| compound | space group | experiment | method | result |
|---|---|---|---|---|
| bismuth orthophosphate (BiPO4) | #11 | optical gap = 4.2 eV (from a Tauc plot for an indirect gap, at an unstated temperature, by diffuse reflectance, on a powder) | HSE06 | calculated least direct gap 5.58 eV; calculated band gap with spin-orbit coupling 4.65 eV; calculated least direct gap with spin-orbit coupling 4.76 eV |
| C28H16Cu2F8N2O10 | #2 | - | r²SCAN+rVV10 | shear modulus 9.6 GPa; Young's modulus 25.3 GPa; Poisson ratio 0.32; density 2.08 g/cm³; hydrostatic bulk modulus 19.4 GPa; universal anisotropy index 3.9 |
| Ag2CuCl2F | #36 | - | HSE06 | calculated least direct gap 2.00 eV; calculated band gap with spin-orbit coupling 1.99 eV |
| Pt2IrO6 (platinum iridium oxide) | #12 | - | r²SCAN+rVV10 | hole density of states mass 5.5 m_e; effective density of valence states at 300 K 3.2e+20 per cm³; distance to the next valence band of its spin 0.08 eV |
| InSbS | Cm | - | r²SCAN+rVV10 | mean electron effective mass 0.24 electron masses |
| Sr2FeSbO6 | #225 | - | r²SCAN+U | electron density of states mass 6.9 m_e; effective density of conduction states at 300 K 4.6e+20 per cm³; distance to the next conduction band of its spin 0.02 eV; hole mass 0.84 m_e; hole density of states mass 2.1 m_e; effective density of valence states at 300 K 7.4e+19 per cm³ |
| PbBAsS4 | P21 | - | HSE06 | calculated band gap 2.68 eV |
| Y2HfAlN | P4/mmm | - | r²SCAN | interband ε2 (0.5 eV) 0.60; interband ε2 (0.75 eV) 1.1; interband ε2 (1 eV) 5.7; interband ε2 (1.25 eV) 12; interband ε2 (1.5 eV) 20; interband ε2 (2 eV) 23 |
| Mn5Sb4 (manganese antimonide) | #87 | - | r²SCAN | elastic constant (C16) 3.1 GPa |
| ZnVF5 (zinc vanadium fluoride) | #14 | - | r²SCAN+U | magnetisation 0.27 T |
| CsTiPS5 | #2 | - | r²SCAN+rVV10 | field gradient Vzz (Cs) -3.64 ×10²¹ V/m²; field gradient's asymmetry (Cs) 0.78; quadrupole coupling size (Cs) 0.302 MHz; highest NQR line (Cs) 0.061 MHz; field gradient Vzz (Ti) -2.30 ×10²¹ V/m²; field gradient's asymmetry (Ti) 0.68 |
| intermetallic CaAgSn | #187 | - | r²SCAN | reflectance (450 nm) 58 %; reflectance (550 nm) 58 %; reflectance (633 nm) 56 %; reflectance (650 nm) 54 % |
| intermetallic Cr2NiRh9 | #123 | - | r²SCAN | site moments (Cr) 2.69 μB; site moments (Ni) -0.85 μB |
| La2PuN4 (lanthanum plutonium nitride) | #55 | - | HSE06 | calculated band gap 1.70 eV |
| Ba3InP3 (barium indium phosphide) | #62 | - | r²SCAN+rVV10 shifted to the HSE06 gap | refractive index at 589 nm (along a) 3.48; refractive index at 589 nm (along b) 3.29; refractive index at 589 nm (along c) 3.48 |
| intermetallic Sc4CoIn3 | #123 | - | r²SCAN | colour CIELAB (L*) 75; colour CIELAB (a*) -1; colour CIELAB (b*) -2; colour CIELAB (C*) 2 |